{"formula": "FeCo2Ge2", "sg": "Pmma, No. 51", "xc": "AM05+SOC", "magnetization M [μ_B/atom]": 0.50}
{"formula": "MgBeZn2Te4", "sg": "P3m1, No. 156", "case": "(11-20)-oriented surface, 8.5 Å film", "xc": "HISS", "theoretical direct band gap [eV]": 3.537}
{"formula": "Zr5In", "sg": "Cmmm, No. 65", "case": "(0 1 0)-oriented surface, 13.6 Å film", "xc": "HSE06", "work function Φ [eV]": 3.68}
{"formula": "ordered Hf0.8Ti0.2Zn", "sg": "P4/mmm, No. 123", "case": "(1 0 1)-oriented surface, 12.6 Å film", "xc": "r2SCAN", "mean NN distance [Å]": 2.775, "slab thickness between the outermost nuclei [Å]": 12.00, "shortest interatomic distance d_min [Å]": 2.684}
{"formula": "Pt8Ag3PdGe4", "sg": "Cm", "xc": "PET-OMAD-S (machine-learned potential)", "modulus of rigidity (Hill average) [GPa]": 31.85, "Hill Young's modulus E_H [GPa]": 89.87, "maximum zone-centre phonon frequency ω_max of the modelled cell [cm^-1]": 228.1, "ΔE_mix vs. C2/m Pt2PdGe and C2/m Pt2AgGe [meV atom⁻¹]": -0.287, "Poisson's ratio ν_H in the Hill approximation": 0.411, "isotropic aggregate V_P [km/s]": 3.701}
{"formula": "Ta2NbVN4", "sg": "P-6m2, No. 187", "case": "Mo incorporated on the vanadium sublattice (Mo_V), 1 in 4", "xc": "r2SCAN+rVV10", "energy of substitution [eV]": 1.38}
{"formula": "wurtzite ZnS", "sg": "P63mc", "observed": "hole mass = 1.4 m_e (along c, top)", "xc": "r2SCAN", "hole eff. mass (directional harmonic avg.) [m0]": 0.497}
{"formula": "CdO", "sg": "Fm-3m", "case": "As substituting for O, 1 in 16", "xc": "r2SCAN", "energy of substitution [eV]": 4.83}
{"formula": "Pd5AuIn3", "sg": "P63/mcm", "case": "Cu substituting for Pd (14-fold site), 1 in 20", "xc": "r2SCAN+SOC", "remark": "doubtful: it includes the strain energy of another functional's geometry", "energy of substitution [eV]": 0.81}
{"formula": "ordered In0.5Ga0.5P0.5As0.5", "sg": "Pmm2, No. 25", "case": "(0 1 0)-oriented surface, 10.2 Å film", "xc": "HSE06", "surface formation energy [J m-2]": 0.64}
{"formula": "ordered MoS0.5Te0.75Se0.75", "sg": "Pm, No. 6", "xc": "HSE06", "remark": "doubtful: it includes the strain energy of another functional's geometry", "ΔE_mix vs. Pmn21 Mo2STe3 and Pmn21 Mo2SSe3 [meV atom⁻¹]": 19.52}
{"formula": "ordered ZnS0.25Te0.75", "sg": "I-42m, No. 121", "case": "(1 0 0)-oriented surface, 8.8 Å film", "xc": "PBEsol+D3", "ionization energy [eV]": 4.59}